When tetragonal PdMn₂Zr₃ (P4/mmm) is calculated with SevenNet-0 (machine-learned potential), the cell volume per atom is 17 Å^3/atom.
We ran rMS-RPBEl on tetragonal Zn₂Pt₄La (I4/mmm) (at the lattice parameters of LaNi₄Zn₂) and found that its near-Fermi-level density of states (DOS, window half-width ≈ 0.2 eV) is 0.459 states/eV per atom.
When tetragonal AgPt₂Nb (P4/mmm) is calculated with HSE06, the ΔE_f is -0.4 eV atom⁻¹.
We ran PET-MAD-S 1.6 (machine-learned potential) on CaRh3InGe (P-6m2) and found that its C44 is 59.04 GPa, its Poisson's ratio (Voigt–Reuss–Hill average) is 0.316, its polycrystalline P-wave velocity is 4.888 km s⁻¹, its transverse sound velocity v_t of the polycrystalline aggregate is 2.536 km s⁻¹ and its Debye temperature derived from elastic moduli is 318.9 K.
When tetragonal ZnMgO₂ (I4₁/amd) (ε_biax = -0.75% in the (001) plane) is calculated with GW (G0W0 from r²SCAN), the calculated direct gap E_g,dir is 5.240 eV. In experiments on ZnMgO2 (alloy, P63mc), the band gap is 4.5 eV (film).
When trigonal AlYN₂ (P3m1) (-1.5% uniaxial deformation along [1-100]) is calculated with DD-RSH-CAM, the calculated direct gap E_g,dir is 3.896 eV.
When tetragonal yttrium nickel borocarbide (I4/mmm) (biaxially strained by +2.4% in the (100) plane, cell otherwise fixed) is calculated with HSE06, the calculated bandgap energy is 0.0 eV. In the lab, unstrained YNi2B2C (I4/mmm) shows a band gap of 0 eV (a metal, no gap).
When triclinic NiSe₆Br₂ (P-1) is calculated with SCAN (remark: doubtful: it includes the strain energy of another functional's geometry), the ΔE_f is -0.2 eV atom⁻¹.
We ran PBEsol on Na2LaBiSe4 (P2/m) (remark: doubtful) and found that its conduction-band effective mass is 0.25 m0.
When DyPdBi (F-43m) is calculated with optB86b-vdW+U (remark: not the ground state), the net spin moment is 1.6 μ_B/atom.
When Y2Se3 (Fddd) (on the lattice of Y2S3) is calculated with MACE-MPA-0 (machine-learned potential) (remark: without LO-TO splitting), the maximum zone-center phonon frequency (no LO-TO splitting) is 230 cm⁻¹.
We ran optB88-vdW on rhombohedral HgMgO₂ (R-3m) (remark: without LO-TO splitting) and found that its maximum zone-center phonon frequency (no LO-TO splitting) is 626 cm⁻¹.
When tetragonal ZnNiTe (P4/nmm) is calculated with HSE06, the cell volume per atom is 17 Å^3/atom.
We ran rVV10 on monoclinic SnBrI₃ (P2₁) (at p = 3 GPa) and found that its calculated bandgap energy is 0.9 eV.
We ran HSE06 on EuGe2-type barium disilicide and found that its cell volume per atom is 25 Å^3/atom. Experiment gives it a volume of 25.20 Å³/atom (diffraction).
We ran HSE06 on tetragonal CdAg₂SiTe₄ (I-42m) (at the lattice parameters of Ag₂ZnSiTe₄) and found that its calculated direct gap E_g,dir is 1.265 eV.
We ran HISS+SOC on tetragonal SnAg₄Sb (P4/mmm) and found that its calculated bandgap energy is 0.0 eV.
We ran MEAM (force field) on hcp calcium and found that its structural energy difference ΔE relative to the fcc phase is 5.02 meV atom⁻¹.
When tetragonal AgZrHf (P4/nmm) is calculated with HSE06, the ΔE_f is 0.0 eV atom⁻¹.
We ran rVV10 on monoclinic V₄Se₅S₃ (Cm) and found that its ΔE_f is -0.8 eV atom⁻¹.
When cubic SnCo₂Ti (Fm-3m) (at the lattice parameters of HfCo₂Sn) is calculated with MACE-MPA-0 (machine-learned potential), the frequency of the lowest Γ-point optical mode (negative values denote imaginary frequencies) is 136.4 cm⁻¹.
We ran rVV10 on Al3As3Si3Se2S (P31m) and found that its ΔE_f is -0.4 eV atom⁻¹.
When hexagonal MgNaAt₃ (P6₃/mmc) (at p = 3 GPa) is calculated with rev-vdW-DF2, the cell volume per atom is 36 Å^3/atom.
We ran LDA on rhombohedral Sb₄Al₄NAs₇ (R3m) and found that its near-Fermi-level density of states (DOS, window half-width ≈ 0.4 eV) is 0.359 states/eV per atom.